crystal & symmetry & case & theory & remark & atomic volume [Å^3/atom] & lab value \\
\hline
RbBiO$_{2}$ & C2/c & - & r2SCAN & - & 21.4 & - \\
YGaH$_{6}$ & R$\bar{3}$m & +1% biaxial strain parallel to (0001) & PET-OMAD-S (machine-learned potential) & - & 8.1 & - \\
CaNi$_{4}$O$_{8}$ & R$\bar{3}$m & -1.5% uniaxial strain parallel to [0001] & HSE06 & - & 11.7 & - \\
ZrAuCl6 & P-1 & - & HSE06+D3(BJ) & - & 24.6 & - \\
KTlS & P3m1 & - & LDA & - & 28.7 & - \\
Ag$_{4}$SiGeS$_{6}$ & Cm & - & PBEsol & doubtful: it relaxed to a cell whose proportions differ from the given one's by over 8% & 21.0 & - \\
Rh$_{10}$SnPb & C2/m & - & LDA & - & 14.3 & - \\
chalcopyrite CuInTe$_{2}$ & - & - & SCAN+rVV10 & - & 29.5 & volume = 29.33 Å³/atom (diffraction) \\
wurtzite-kesterite Ag$_{2}$ZnSnS$_{4}$ & - & - & BEEF-vdW & - & 24.3 & - \\
CuInSn & P2$_{1}$/m & - & MACE-MPA-0 (machine-learned potential) & - & 22.5 & - \\
YCd$_{2}$SbO$_{6}$ & R3 & - & PBEsol & - & 13.1 & - \\
CaScPt$_{2}$Ga$_{2}$ & P$\bar{3}$m1 & - & SCAN+rVV10 & - & 18.8 & - \\
Y$_{2}$Rh$_{4}$AlGa$_{3}$ & Amm2 & - & HSE06 & - & 17.7 & - \\
Ga$_{3}$AlNAs$_{3}$ & Pmm2 & - & HISS & - & 19.1 & - \\
Rh3PdGa2 & P2/m & - & HISS & - & 13.6 & - \\
CuInSiS$_{4}$ & I$\bar{4}$ & - & PET-OMAD-S+D3(BJ) (machine-learned potential) & - & 20.2 & - \\
SrCaTi$_{2}$SnO$_{8}$ & Cm & - & MACE-MPA-0 (machine-learned potential) & - & 13.8 & - \\
SiO$_{2}$ & Pbca & - & r²SCAN+SOC & - & 8.0 & SiO2 (P3221): volume = 12.56 Å³/atom (diffraction) \\
Sr$_{5}$MgO$_{6}$ & C2/m & - & rigid-ion Morse (force field) & - & 15.8 & - \\
TiNi$_{2}$Pt$_{2}$ & C2/m & - & HSE06 & - & 13.3 & - \\
W3SnS7Se & P3m1 & - & GFN1-xTB (tight binding) & doubtful: it relaxed to a cell whose proportions differ from the given one's by over 8% & 17.2 & - \\
YScInN$_{3}$ & P2/m & - & MACE-MPA-0 (machine-learned potential) & - & 13.2 & - \\
PdPtNi$_{2}$GeSi & P4mm & -1.6% uniaxial strain parallel to [110] & MACE-MPA-0 (machine-learned potential) & - & 13.3 & - \\
HfMoWC$_{2}$ & R3m & - & HSEsol & - & 12.3 & - \\